Simulation summary

Q: What does r2SCAN+U, at 300 K with vibrations give for Zn$_5$Be$_4$Fe$_3$Si$_6$O$_{24}$ (space group P1)?
A: The r2SCAN+U volume at room temperature including vibrational effects is 11.26 Å3/atom.

Task: estimate the r2SCAN+U, at 300 K with vibrations result for orthorhombic YTiO$_3$.
Answer: r2SCAN+U volume at room temperature including vibrational effects 11.77 Å3/atom
When it is measured, the volume is 11.55 Å³/atom (293 K, diffraction).

Task: estimate the r2SCAN+U, at 300 K with vibrations result for Sr6Ni5O15 (space group R32).
Answer: r2SCAN+U volume at room temperature including vibrational effects 12.57 Å3/atom

Task: estimate the r2SCAN+U, at 300 K with vibrations result for PtTiO$_4$ (space group Cmmm).
Answer: r2SCAN+U volume at room temperature including vibrational effects 10.78 Å3/atom

Q: What does r2SCAN+U, at 300 K with vibrations give for AlTiB$_2$O$_6$ (space group C2/c)?
A: The r2SCAN+U volume at room temperature including vibrational effects is 8.06 Å3/atom.

Q: What does r2SCAN+U, at 300 K with vibrations give for Ac2Cu2O5 (space group Pbam)?
A: The r2SCAN+U volume at room temperature including vibrational effects is 13.54 Å3/atom.